[LDA] tetragonal RhPdZnAl (P4mm, no. 99), P = 12 GPa: V/N = 12.5 Å³ per atom
[r2SCAN+D3(BJ)] monoclinic Cs2Na3LiBiAs (Pm, no. 6): V/N = 34.5 Å³ per atom
[r2SCAN+rVV10] monoclinic Pb2Sn2HgS5 (Cm, no. 8), (010) plane strained biaxially by +0.75%: V/N = 25.4 Å³ per atom
[r²SCAN] orthorhombic NbTa2W3 (Cmm2, no. 35): V/N = 16.9 Å³ per atom
[SevenNet-0 (machine-learned potential)] orthorhombic Ca2ZnAsSb (Cmc2_1, no. 36): V/N = 26.4 Å³ per atom
[PET-MAD-S 1.6 (machine-learned potential)] 2H-ScCuO2: V/N = 12.7 Å³ per atom; vs measured: volume = 12.79 Å³/atom (300 K, diffraction)
[LDA] cubic ordered CoSn0.25Ge1.75 (P-43m, no. 215): V/N = 14.9 Å³ per atom
[PBEsol+D3] trigonal RbCdBiI6 (P312, no. 149), P = 6 GPa: V/N = 34.9 Å³ per atom
[GGA-PBEsol] monoclinic Ga2B2As3Sb (Cm, no. 8): V/N = 18.9 Å³ per atom
[r²SCAN] Pb2HfZrO6 (P1), at 6 GPa: V/N = 13.8 Å³ per atom
[HSE12s] orthorhombic W2IrNi (Pmm2, no. 25), uniaxial [100] strain of -1.5%: V/N = 13.8 Å³ per atom
[PET-OMAD-S (machine-learned potential)] RuCuAl4 (P3m1): V/N = 14.5 Å³ per atom
[PET-MAD-S 1.6 (machine-learned potential)] orthorhombic YPb2 (Cmcm, no. 63), (100) plane strained biaxially by +1.5%: V/N = 29.1 Å³ per atom; vs measured: unstrained YPb2 (Cmcm): volume = 27.77 Å³/atom (diffraction)
[SevenNet-l3i5 (machine-learned potential)] tetragonal Hf2CB (I4_1/amd, no. 141): V/N = 13.2 Å³ per atom
[LDA] cubic Rh2CuGa (Fm-3m, no. 225): V/N = 12.6 Å³ per atom
[HSE] monoclinic MgZn2Ge3As6 (C2, no. 5): V/N = 23.4 Å³ per atom
[GGA-PBEsol] monoclinic Be3CdTe4 (Cm, no. 8): V/N = 24.9 Å³ per atom
[GGA-PBEsol] hexagonal MgYCu2 (P6_3/mmc, no. 194): V/N = 18.1 Å³ per atom
[LAK] SrSnSe2 (Cm): V/N = 31.7 Å³ per atom
[GFN1-xTB (tight binding)] rhombohedral ZrSi3C4 (R3m, no. 160): V/N = 12.6 Å³ per atom
[GGA-PBEsol] cubic Rh3Ru (Pm-3m, no. 221): V/N = 13.5 Å³ per atom
[GGA-PBEsol] AgSeO3 (P21/m), +3% biaxial strain in the (001) plane: V/N = 12.6 Å³ per atom
[PET-MAD-S 1.6 (machine-learned potential)] tetragonal Nb2Pt (I4/mcm, no. 140), (001) plane strained biaxially by +1.6%: V/N = 18.1 Å³ per atom
[r2SCAN+D3(BJ)-ATM] hexagonal KAlO2 (P6_3/mmc, no. 194): V/N = 11.0 Å³ per atom; vs measured: KAlO2 (Pbca): volume = 14.35 Å³/atom (300 K, diffraction)